{"compound": "BaAgCrTe3(001)", "space_group": "No. 11", "system": "9.5 Å thick", "method": "HISS", "calculated band gap [eV]": 0.0}
{"compound": "MoNiP", "space_group": "No. 62", "method": "HSEsol", "density of states within about 0.4 eV of the Fermi level [states/eV per atom]": 0.513}
{"compound": "zinc-blende ZnS", "space_group": "No. 216", "system": "Re-on-Zn substitution (Re_Zn), 1 out of 16", "method": "vdW-DF2", "remark": "doubtful", "substitution energy [eV]": 4.4}
{"compound": "AgCNS", "space_group": "No. 15", "system": "Se-on-S substitution (Se_S), 1 out of 8", "method": "vdW-DF2", "calculated widest gap near the Fermi level [eV]": 2.254, "calculated gap between filled and empty levels [eV]": 2.254, "measured": "AgCNS (C2/c): band gap = 3.4 eV (powder, nanostructure, diffuse reflectance)"}
{"compound": "RuOs3Te4Se4", "space_group": "C2/m", "method": "TPSS", "remark": "doubtful: it includes the strain energy of another functional's geometry", "energy of mixing from OsTeSe and RuTeSe in the P2/m structure [meV/atom]": -0.826}
{"compound": "TiNiAl2", "space_group": "P4/mmm", "system": "neutral Ti-on-Ni antisite, 32-atom cell, from the pure elements", "method": "vdW-DF2", "remark": "doubtful: it includes the strain energy of another functional's geometry", "formation energy [eV]": 2.4}
{"compound": "Y3PdAg2", "space_group": "P-3m1", "system": "Li substituting for Pd, 1 in 6", "method": "DFT-PBEsol", "density of states within about 0.4 eV of the Fermi level [states/eV per atom]": 0.733}
{"compound": "Ga3B2NP4(11-20)", "space_group": "No. 160", "system": "5.2 Å thick", "method": "DFT-r2SCAN", "mean distance to the nearest neighbour [Å]": 1.970, "distance between the film's outermost nuclei [Å]": 4.285, "shortest distance between two atoms [Å]": 1.862}
{"compound": "Pt2AgZn2", "system": "(100) film, film thickness ~7 Å, plane indexed on the ordered lattice, Ni replacing the outermost Pt atoms", "method": "DFT-HSE06", "calculated band gap [eV]": 0.0}
{"compound": "In5Al2P7", "space_group": "No. 1", "system": "Mg-on-In substitution (Mg_In) (site 3 of 5), 1 out of 10", "method": "DFT-r2SCAN", "lattice constant a [Å]": 4.042, "lattice constant b [Å]": 7.074, "lattice constant c [Å]": 12.33, "mean distance from the doped site to its 4 nearest neighbours [Å]": 2.522, "change in volume per atom [%]": -0.428}
{"compound": "Ti2Mo3S10", "space_group": "No. 8", "method": "r2SCAN+D3(BJ)", "density of states within about 0.4 eV of the Fermi level [states/eV per atom]": 0.298}
{"compound": "YAlCO", "space_group": "No. 186", "system": "N-on-C substitution (N_C), 1 out of 8", "method": "DFT (LDA)", "remark": "doubtful: it includes the strain energy of another functional's geometry", "substitution energy [eV]": -1.9}